Computed values

| formula | space group | case | method | result | expt. |
|---|---|---|---|---|---|
| monoclinic cesium tin chloride | - | - | r2SCAN+rVV10 | elastic shear modulus 5 GPa; tensile modulus 14 GPa | - |
| Si2BP | #122 | - | AFQMC on cohesion (against r2SCAN) | change in cohesive energy on going from DFT to auxiliary-field QMC 0.03 eV atom⁻¹ | - |
| Hg3ZnTe4 | #121 | - | r2SCAN+rVV10 | cell volume per atom 33 Å^3/atom | - |
| Co5Ni | #189 | - | DFT-r2SCAN | maximum local magnetic moment 1.91 μ_B; magnetisation μ0M 1.74 T; absolute value of the spin polarization at EF 69 %; energy advantage of parallel spin alignment over the best alternative arrangement 145 meV per magnetic atom | - |
| Sr3Si2As4 | #15 | - | AMSET (on r2SCAN's bands) | μe in the photovoltaic cell 49.7 cm²/Vs; hole mobility (μh) of the cell's absorber 23.6 cm²/Vs | - |
| AcBiSe | I4/mmm | (114) surface | r2SCAN+rVV10 | work function Φ 3.3 eV | - |
| Bi4GeTe7 | P-3m1 | (0001) surface | r2SCAN+rVV10 | surface energy 0.2 J/m² | - |
| MgFeGe2O6 | #15 | - | r2SCAN+U | maximum local magnetic moment 3.41 μ_B; energy advantage of parallel spin alignment over the best alternative arrangement -1 meV per magnetic atom | - |
| iron diantimonide | #58 | - | DFT-r2SCAN | cell volume per atom 21 Å^3/atom | volume 20.32 Å³/atom (diffraction) |
| Cs4InI5 | #79 | - | r2SCAN+rVV10 | ΔHf -1.5 eV atom⁻¹ | - |
| CdGaAlSe4 | I-4 | - | r2SCAN+rVV10 | net magnetic moment μ 0.0 Bohr magnetons per atom | - |
| La3YO6 | #148 | (11-23) face | DFT-r2SCAN | surface energy 1.0 J/m² | - |
| C12H7O3F | P-1 | (101) surface | r2SCAN+rVV10 | surface energy 0.2 J/m² | - |
| NbFe6Ge6 | P6/mmm | - | DFT-r2SCAN | maximum local magnetic moment 2.50 μ_B; magnetisation μ0M 0.00 T; absolute value of the spin polarization at EF 0.00 %; energy advantage of parallel spin alignment over the best alternative arrangement -30 meV per magnetic atom | ordered moment 2.05 μB (for Fe, 2 K, powder neutron diffraction) |
| MgCoGa | Cmcm | (011) surface | DFT-r2SCAN | work function Φ 3.7 eV | - |
| Hf5CuSn3 | #193 | (11-20) face | DFT-PBEsol | surface energy 1.8 J/m² | - |
| ScZr5N6 | C2/m | - | a learned potential, quasi-harmonic to first order, on a structure that the potential relaxed and DFT didn't | orientationally averaged coefficient of linear thermal expansion α at 300 K from a machine-learned interatomic potential 6.0 ppm/°C; average coefficient of linear thermal expansion between 300 and 1000 K from a machine-learned interatomic potential 7.1 ppm/°C; Grüneisen parameter γ at 300 K (MLIP) 1.72; (∂P/∂T)_V at 300 K from a machine-learned interatomic potential 4.65 MPa/K | - |
| NaInSe2 | #166 | - | DFT-r2SCAN | elastic shear modulus 27 GPa; tensile modulus 67 GPa | - |
| Zr2Mn4P3 | #38 | - | DFT-r2SCAN | cell volume per atom 15 Å^3/atom | - |
| C14 MgCo2 | - | - | r2SCAN+DMFT at 600 K with a fixed double counting, paramagnetic | band gap of the paramagnetic state from DMFT 0.0 eV; largest equal-time local moment along one axis in DMFT 1.44 μ_B; largest PM-state long-lived site magnetic moment along one axis calculated with DMFT 0.42 μ_B | - |
| LiSb3O4Cl2 | Amm2 | - | derived from diffusion Monte Carlo on cohesion (with LDA's fixed nodes) and from the RPA on formation and cohesion (on r2SCAN's orbitals) | cohesive-energy deficit in the random-phase approximation (RPA) 0.14 eV atom⁻¹ | - |
| ZrNb3C4 | #166 | - | DFT-r2SCAN | ΔHf -0.7 eV atom⁻¹ | - |
| ZrNb3In2C2 | #156 | - | DFT-r2SCAN | net magnetic moment μ 0.0 Bohr magnetons per atom | - |
| α-lithium aluminum hexahydride | - | (01-12) face | DFT-r2SCAN | surface energy 0.5 J/m² | - |